compound; symmetry; system; observed; theory; mean atomic volume [A^3/atom]
trigonal GeSiCSn; P3m1; -; -; PBE; 19.0
MnFeNi6; P4/mmm; at 2.5 GPa; -; PBEsol; 10.6
rhombohedral BiSb3Se3Te3; R3m; -1.5% biaxial strain in the (001) plane; -; rev-vdW-DF2; 29.9
orthorhombic NbW3O8; Cmmm; -; -; PBEsol; 11.2
orthorhombic HfRu2IrO8; Pmmm; -; -; MACE-MPA-0 (machine-learned potential); 11.5
orthorhombic InSn; Cmme; -4.5% biaxial strain in the (100) plane; -; PET-MAD-S 1.6 (machine-learned potential); 26.6
monoclinic HfPtTe4; P2/m; -; -; rev-vdW-DF2; 28.3
trigonal Ti3Hf3C4Si2; P3m1; -; -; PBEsol; 13.0
hexagonal Hf3C2; P63/mmc; -; -; PBEsol; 14.9
face-centered cubic Rh; -; -; volume 13.75 Å³/atom (diffraction); PBEsol; 13.5
MnFePt2; Pmmm; -; -; PBE; 14.2
trigonal ordered Cd0.5Zn0.5S; P3m1; +2.4% biaxial strain in the (10-10) plane; -; r2SCAN; 22.9
orthorhombic CoFe; Cmmm; -0.5% uniaxial strain along [001]; unstrained CoFe (Pm-3m): volume 11.66 Å³/atom (diffraction); PET-OMat-S (machine-learned potential); 11.4
rhombohedral LuCoMnO4; R3m; -4.5% biaxial strain in the (0001) plane; -; PBE; 11.6
CdHgNi4O8; I-4m2; -; -; PET-OMat-S (machine-learned potential); 11.7
hexagonal AgAl; P-6m2; +1% biaxial strain in the (0001) plane; unstrained AgAl (R-3m): volume 17.18 Å³/atom (diffraction); SevenNet-0 (machine-learned potential); 17.2
rhombohedral ordered Bi2S1.5Te1.5; R3m; +3% biaxial strain in the (001) plane; -; PBE+D3(BJ); 29.9
orthorhombic SiO2; Ama2; +1% biaxial strain in the (100) plane; unstrained SiO2 (P3221): volume 12.56 Å³/atom (298 K, diffraction); non-SCC DFTB (tight binding); 14.4
tetragonal LiCdAsO4; I-4; -; -; PET-OMat-S (machine-learned potential); 15.1
hexagonal CaIn2SbP; P63mc; -; -; SevenNet-0 (machine-learned potential); 29.3
ε-InSe; -; -; -; LDA; 27.7
monoclinic ordered GaP0.625As0.375; Pm; -; -; revPBE; 22.7
monoclinic MgV2O6; C2/m; +1.6% uniaxial strain along [100]; unstrained MgV2O6 (C2/m): volume 11.28 Å³/atom (diffraction); PBEsol; 13.3
orthorhombic SbB5P6; Amm2; -; -; optB88-vdW; 18.1